CoNi₃ (space group R3̄m, #166) by PBEsol => density of electronic states g(E) within roughly 0.2 eV on either side of the Fermi level 1.234 states/eV per atom, average band velocity magnitude at EF 2.913 10⁵ m/s, DOS spin polarization near EF -73.55 %, maximum site-projected spin moment 1.637 μB [measured: CoNi3 (alloy, Fm-3m): ordered moment = 1.9 μB (for Co, neutron diffuse scattering)]
Ag₅HgVO₆ (space group P3̄1c, #163) by PBE+U => E_form -0.8 eV per atom
BN (space group F4̄3m, #216) by PBEsol => lattice parameter a 3.607 Å, mass density 3.511 g/cc, mean NN distance 1.562 Å, shortest bond length from N to its first coordination sphere 1.562 Å, largest N–ligand distance in the first coordination shell 1.562 Å [measured: a = 3.615 Å (cubic (fcc)), density = 3.45 g/cm³ (zincblende, experimental, not X-ray)]
ZnIn₂S₄ (space group I4̄, #82) by r2SCAN => mean atomic volume 24 Å³ per atom [measured: ZnIn2S4 (R3m): volume = 22.65 Å³/atom (diffraction)]
AlN (space group P6₃/mmc, #194), +0.75% strain applied along the [112̄0] axis by MEAM (force field) => mean atomic volume 9 Å³ per atom [measured: unstrained AlN (P63mc): volume = 10.43 Å³/atom (diffraction)]
Mo₃ReS₈ (space group Pmm2, #25), -2% equibiaxial strain in (010) by r2SCAN+D3(BJ) => largest Mo–ligand distance in the first coordination shell 2.429 Å, out-of-plane strain ε⊥ for the (010) orientation 1.062 %
CuInSe2 (space group P63/mmc) by SevenNet-0 (machine-learned potential) (remark: without LO-TO splitting) => maximum zone-center phonon frequency (no LO-TO splitting) 324 1/cm [measured: CuInSe2 (I-42d): highest zone-centre phonon = 212 cm⁻¹ (unpolarised far-infrared reflectivity)]
YAl₃N₄ (space group Pmmm, #47) by PET-MAD-S 1.6 (machine-learned potential) => E_form -1.3 eV per atom
SrCa₆Sn (space group P4/mmm, #123) by PBEsol => mass density 2.549 g/cc, mean NN distance 3.549 Å, lattice parameter a 5.238 Å, unit cell dimension c 10.61 Å, avg. NN distance at the Sn site (12 neighbors) 3.566 Å
Pb₅Zr₃Ti₂O₁₅ (space group R3m, #160), -2.4% equibiaxial strain in (0001) by MACE-MPA-0 (machine-learned potential) => ΔE vs. the undeformed cell 13.76 meV per atom, mean in-plane stress (negative in compression) -6.507 GPa
14H-SiC, -0.75% equibiaxial strain in (101̄0) by EDIP (force field) => mean atomic volume 10 Å³ per atom [measured: unstrained SiC (P3m1): volume = 10.35 Å³/atom (diffraction)]
zinc-blende SiGe (space group F-43m), +1.5% biaxial strain in the (001) plane, other dimensions held by PBEsol => computed energy gap 0.4 eV [measured: Si0.5Ge0.5 (alloy, amorphous): optical gap = 1.43 eV (film, hydrogenated a-Si,Ge:H, about 50 at.% Ge, magnetron sputtered, Tauc plot)]
SiGa (space group F4̄3m, #216) by r2SCAN+rVV10 (remark: doubtful: it includes the strain energy of another functional's geometry) => E_form 0.3 eV per atom
Cd₃SeTe₂ (space group Imm2, #44) by Stillinger-Weber (force field) => mean atomic volume 32 Å³ per atom
Cd₂SnSiO₆ (space group R3, #146) by PBE0@PBE => computed direct gap Eg,dir 4.034 eV
InGaTe₂ (space group I222, #23), -4.5% equibiaxial strain in (001) by PBE => lowest q = 0 optical phonon frequency ν_opt (minus sign if imaginary) -34.27 1/cm